Simulation summary

Calculations on trigonal VWS2Se2 (No. 156) (-1% (0001) biaxial strain) with PBE+D3(BJ) yield an out-of-plane strain ε⊥ for the (0001) orientation of 0.382 %. With HSE06@PBE, we obtain for a sheet of Sn2PtS4Se2 (-1.6% biaxial strain in its plane) an ionisation energy of 6.66 eV. With DFT (r2SCAN), we obtain for cubic TiHfMgBaO6 (No. 216) an atomic volume of 12.9 Å3/atom. With PBE+D3(BJ), we obtain for PtS2 (P-3m1) (+3% uniaxial strain along [1-100], other dimensions held) a lowest optical-branch frequency at the BZ center (negative for an imaginary mode) of 281.6 cm-1. With DFT (PBE), we obtain for monoclinic MnHgS2 (No. 8) (-2.4% (001) biaxial strain) a net magnetic moment μ of 0.00 μB/atom. With DFT (PBEsol), we obtain for Fe7Ru (Im-3m) a heat of formation of 0.07 eV per atom. Calculations on cubic Ge (No. 206) with DFT (PBEsol) yield a DOS within ~0.2 eV of EF of 0.204 states/eV per atom and an E − E(P43212) of 8.35 meV per atom. Calculations on tetragonal SnZrBa2O6 (No. 123) (under biaxial strain of +2.4% in the (001) plane, other dimensions fixed) with HSE06@PBE yield a calculated minimum direct band gap of 3.919 eV. As measured, unstrained BaZr0.5Sn0.5O3 (alloy, Pm-3m) has a band gap of 4.2 eV (UV-vis diffuse reflectance at room temperature).